First-principles data

monoclinic Pd10TaHf in C2/m, No. 12
functional: r2SCAN
length of lattice vector a: 7.965 angstrom
lattice parameter b: 7.962 angstrom
cell length c: 6.144 angstrom
mass density: 12.83 g/cm³
avg. NN distance rNN: 2.731 angstrom
angle between the a and c axes of the conventional cell: 108.9 deg

rhombohedral GaIn3Se2S2 in R3m, No. 160, under 3 GPa
functional: r2SCAN+D3(BJ)
length of lattice vector a: 3.809 angstrom
cell length c: 47.04 angstrom
mass density: 5.363 g/cm³
avg. NN distance rNN: 2.510 angstrom
minimum distance from Ga to its nearest neighbors: 2.462 angstrom
d_max from Ga to its first coordination shell: 2.581 angstrom

tetragonal AlInN2 in I-42d, No. 122, -1.5% strain applied along the [001] axis
functional: r2SCAN
length of lattice vector a: 4.735 angstrom
cell length c: 9.045 angstrom
mass density: 5.562 g/cm³
avg. NN distance rNN: 1.961 angstrom
minimum distance from In to its nearest neighbors: 2.164 angstrom
d_max from In to its first coordination shell: 2.164 angstrom

LuScZnIn in I4/mmm, +3% biaxial strain in the (110) plane
functional: r2SCAN
length of lattice vector a: 4.917 angstrom
cell length c: 14.61 angstrom
mass density: 7.539 g/cm³
avg. NN distance rNN: 3.009 angstrom
minimum distance from In to its nearest neighbors: 3.137 angstrom
d_max from In to its first coordination shell: 3.652 angstrom

orthorhombic Al3InP2As2 in Amm2, No. 38
functional: HSE06
length of lattice vector a: 4.010 angstrom
lattice parameter b: 8.048 angstrom
cell length c: 11.36 angstrom
mass density: 3.691 g/cm³
avg. NN distance rNN: 2.430 angstrom
mean separation ⟨d⟩ between arsenic and its 4 closest neighbors: 2.490 angstrom

tetragonal ZnSrBa2 in P4mm, No. 99
functional: PBEsol
length of lattice vector a: 4.027 angstrom
cell length c: 10.50 angstrom
mass density: 4.170 g/cm³
avg. NN distance rNN: 3.537 angstrom

orthorhombic Ir2CaBaGe6 in Amm2, No. 38, under 3 GPa
functional: r2SCAN
length of lattice vector a: 6.300 angstrom
lattice parameter b: 6.277 angstrom
cell length c: 10.01 angstrom
mass density: 8.366 g/cm³
avg. NN distance rNN: 2.592 angstrom
minimum distance from Ca to its nearest neighbors: 3.254 angstrom

BaYSe2F in P4/mmm
functional: r2SCAN
length of lattice vector a: 5.588 angstrom
cell length c: 4.355 angstrom
mass density: 4.923 g/cm³
avg. NN distance rNN: 2.697 angstrom
minimum distance from Y to its nearest neighbors: 2.177 angstrom
d_max from Y to its first coordination shell: 2.177 angstrom

A15 V3Ga in Pm-3n
functional: r2SCAN
length of lattice vector a: 4.754 angstrom
mass density: 6.881 g/cm³
avg. NN distance rNN: 2.447 angstrom
experimental value: a = 4.816 Å (A15), density = 6.64 g/cm³ (x-ray lattice parameters)

Sc4La3BiO12 in P1, +2% biaxial strain in the (001) plane
functional: r2SCAN
length of lattice vector a: 5.859 angstrom
lattice parameter b: 5.862 angstrom
cell length c: 9.856 angstrom
mass density: 5.999 g/cm³
avg. NN distance rNN: 2.144 angstrom
minimum distance from O to its nearest neighbors: 2.028 angstrom

tetragonal SnGa2MgN4 in I-42m, No. 121
functional: r2SCAN
length of lattice vector a: 4.648 angstrom
cell length c: 9.338 angstrom
mass density: 5.573 g/cm³
avg. NN distance rNN: 1.994 angstrom

SrCu2Sn in R-3m
functional: r2SCAN
length of lattice vector a: 4.462 angstrom
cell length c: 15.88 angstrom
mass density: 6.066 g/cm³
avg. NN distance rNN: 2.716 angstrom

Sn6Se2TeS3 in C2
functional: r2SCAN
length of lattice vector a: 7.282 angstrom
lattice parameter b: 13.25 angstrom
cell length c: 7.306 angstrom
angle between the a and c axes of the conventional cell: 110.6 deg
mean separation ⟨d⟩ between tellurium and its 6 closest neighbors: 3.141 angstrom
mean separation ⟨d⟩ between sulfur and its 6 closest neighbors: 2.996 angstrom

orthorhombic BaS2 in Immm, No. 71, biaxially strained by +1.2% in the (010) plane
functional: HSE06
length of lattice vector a: 5.455 angstrom
lattice parameter b: 5.564 angstrom
cell length c: 6.118 angstrom
mass density: 3.603 g/cm³
avg. NN distance rNN: 2.471 angstrom
minimum distance from S to its nearest neighbors: 2.090 angstrom
experimental value: unstrained BaS2 (YbS2 type, C2/c): density = 3.84 g/cm³ (single crystal, X-ray density, X-ray diffraction)

monoclinic CaC2-III
functional: HSE06
length of lattice vector a: 7.200 angstrom
lattice parameter b: 3.834 angstrom
cell length c: 7.378 angstrom
mass density: 2.187 g/cm³
avg. NN distance rNN: 1.684 angstrom
angle between the a and c axes of the conventional cell: 107.0 deg
experimental value: a = 7.226, b = 3.853, c = 7.376 Å (X-ray powder diffraction refinement, on the paper's own axes), density = 2.17 g/cm³ (III, X-ray density)

hexagonal OsTiP in P-62m, No. 189
functional: r2SCAN
length of lattice vector a: 6.226 angstrom
cell length c: 3.709 angstrom
mass density: 10.77 g/cm³
avg. NN distance rNN: 2.450 angstrom
experimental value: a = 6.285, c = 3.625 Å (powder X-ray diffraction)

trigonal Ni2SrAs2 in P-3m1, No. 164
functional: r2SCAN
length of lattice vector a: 3.972 angstrom
cell length c: 7.035 angstrom
mass density: 6.129 g/cm³
avg. NN distance rNN: 2.439 angstrom

YGe3 in Cmcm, +2% uniaxial strain along [010]
functional: r2SCAN
length of lattice vector a: 4.004 angstrom
lattice parameter b: 21.53 angstrom
cell length c: 3.880 angstrom
mass density: 6.093 g/cm³
avg. NN distance rNN: 2.615 angstrom
minimum distance from Y to its nearest neighbors: 2.972 angstrom

monoclinic ZrO2 in P21/c, at 5 GPa
functional: r2SCAN
length of lattice vector a: 5.084 angstrom
lattice parameter b: 5.233 angstrom
cell length c: 5.218 angstrom
mass density: 5.962 g/cm³
avg. NN distance rNN: 2.073 angstrom
minimum distance from O to its nearest neighbors: 2.043 angstrom
experimental value: ZrO2 (P21/c): a = 5.147, b = 5.204, c = 5.313 Å (X-ray powder diffraction, on the paper's own axes); ZrO2 (α, P21/c) at ambient pressure: density = 5.68 g/cm³

cubic perovskite MoBaO3 in Pm-3m, No. 221
functional: r2SCAN
length of lattice vector a: 4.039 angstrom
mass density: 7.090 g/cm³
avg. NN distance rNN: 2.187 angstrom
minimum distance from O to its nearest neighbors: 2.019 angstrom
d_max from O to its first coordination shell: 2.019 angstrom
experimental value: a = 4.04 Å (perovskite type), density = 7.08 g/cm³ (cubic perovskite, theoretical density)

hexagonal PtBaTe in P-6m2, No. 187
functional: r2SCAN
length of lattice vector a: 4.664 angstrom
cell length c: 4.651 angstrom
mass density: 8.719 g/cm³
avg. NN distance rNN: 2.981 angstrom

tetragonal BeS in P4_2/mnm, No. 136, -0.5% strain applied along the [001] axis
functional: r2SCAN
length of lattice vector a: 5.920 angstrom
cell length c: 3.445 angstrom
mass density: 2.260 g/cm³
avg. NN distance rNN: 2.084 angstrom
minimum distance from Be to its nearest neighbors: 2.084 angstrom
d_max from Be to its first coordination shell: 2.135 angstrom
experimental value: unstrained BeS (cubic, F-43m): density = 2.36 g/cm³ (298 K)

trigonal Cd2SeTe in P3m1, No. 156
functional: HSE06
length of lattice vector a: 4.492 angstrom
cell length c: 7.351 angstrom
mass density: 5.577 g/cm³
avg. NN distance rNN: 2.708 angstrom
mean separation ⟨d⟩ between tellurium and its 4 closest neighbors: 2.812 angstrom

wolframite-type ScNbO4 in P2/c, +3% biaxial strain in the (001) plane
functional: r2SCAN
length of lattice vector a: 4.966 angstrom
lattice parameter b: 5.859 angstrom
cell length c: 4.963 angstrom
mass density: 4.643 g/cm³
avg. NN distance rNN: 1.949 angstrom
minimum distance from Sc to its nearest neighbors: 2.081 angstrom

tetragonal Ba2KSbO in P4/mmm, No. 123
functional: HSE06
length of lattice vector a: 5.395 angstrom
cell length c: 5.273 angstrom
mass density: 4.884 g/cm³
avg. NN distance rNN: 2.888 angstrom

rhombohedral Al2NP in R3m, No. 160, biaxially strained by -4.5% in the (0001) plane
functional: r2SCAN
length of lattice vector a: 3.302 angstrom
cell length c: 17.72 angstrom
mass density: 2.946 g/cm³
avg. NN distance rNN: 1.997 angstrom
minimum distance from P to its nearest neighbors: 2.214 angstrom
d_max from P to its first coordination shell: 2.331 angstrom

trigonal Ga3NAs2 in P3m1, No. 156, under 6 GPa
functional: PBEsol
length of lattice vector a: 3.656 angstrom
cell length c: 9.107 angstrom
mass density: 5.875 g/cm³
avg. NN distance rNN: 2.164 angstrom
minimum distance from As to its nearest neighbors: 2.321 angstrom
d_max from As to its first coordination shell: 2.399 angstrom

tetragonal Fe2Sr2OSe2F2 in I4/mmm, No. 139, under 4 GPa
functional: r2SCAN
length of lattice vector a: 4.039 angstrom
cell length c: 18.09 angstrom
mass density: 5.614 g/cm³
avg. NN distance rNN: 2.356 angstrom
minimum distance from Sr to its nearest neighbors: 2.447 angstrom
d_max from Sr to its first coordination shell: 2.447 angstrom

orthorhombic Ga2AlZn3Y6 in Immm, No. 71
functional: r2SCAN
length of lattice vector a: 5.041 angstrom
lattice parameter b: 7.157 angstrom
cell length c: 15.15 angstrom
mass density: 5.443 g/cm³
avg. NN distance rNN: 3.072 angstrom
minimum distance from Zn to its nearest neighbors: 3.045 angstrom

monoclinic InGeS3 in C2/m, No. 12
functional: r2SCAN+D3(BJ)
length of lattice vector a: 12.34 angstrom
lattice parameter b: 3.627 angstrom
cell length c: 10.11 angstrom
mass density: 4.162 g/cm³
avg. NN distance rNN: 2.313 angstrom
angle between the a and c axes of the conventional cell: 90.76 deg

tetragonal In4N2PAs in I-4, No. 82
functional: r2SCAN
length of lattice vector a: 5.529 angstrom
cell length c: 10.76 angstrom
mass density: 5.990 g/cm³
avg. NN distance rNN: 2.291 angstrom

orthorhombic Al5PAs2Sb2 in Imm2, No. 44
functional: r2SCAN
length of lattice vector a: 4.128 angstrom
lattice parameter b: 4.129 angstrom
cell length c: 29.15 angstrom
mass density: 3.738 g/cm³
avg. NN distance rNN: 2.497 angstrom